{"formula": "PtSiTi", "sg": "Pnma", "case": "-2.4% (100) biaxial strain", "xc": "DFT (r2SCAN)", "unit-cell edge length a [Å]": 6.502, "lattice constant b [Å]": 3.706, "lattice parameter c [Å]": 7.173, "calculated density [g/cc]": 10.42, "avg. NN distance rNN [Å]": 2.435, "minimum first-shell coordination distance d_min of Ti [Å]": 2.609, "experiment": "PtSiTi (Pnma): a = 6.336, b = 3.802, c = 7.337 Å (powder XRD, on the paper's own axes)"}
{"formula": "Ni5Pt", "sg": "Pmmm", "xc": "DFT (PBE)", "unit-cell edge length a [Å]": 2.600, "lattice constant b [Å]": 3.536, "lattice parameter c [Å]": 7.702, "calculated density [g/cc]": 11.46, "avg. NN distance rNN [Å]": 2.474, "minimum first-shell coordination distance d_min of Pt [Å]": 2.600}
{"formula": "tungsten ditelluride", "case": "nanosheet", "xc": "DFT (PBEsol)", "unit-cell edge length a [Å]": 3.437, "lattice constant b [Å]": 6.247, "avg. NN distance rNN [Å]": 2.733, "distance between the outermost atomic planes [Å]": 4.167, "minimum first-shell coordination distance d_min of W [Å]": 2.696, "d_max from W to its first coordination shell [Å]": 2.822}
{"formula": "F3Fe2O", "sg": "Amm2", "xc": "DFT (PBE)", "remark": "doubtful", "unit-cell edge length a [Å]": 12.44, "lattice constant b [Å]": 7.015, "lattice parameter c [Å]": 6.600, "calculated density [g/cc]": 4.261, "avg. NN distance rNN [Å]": 1.987, "shortest Fe nearest-neighbor distance [Å]": 1.837}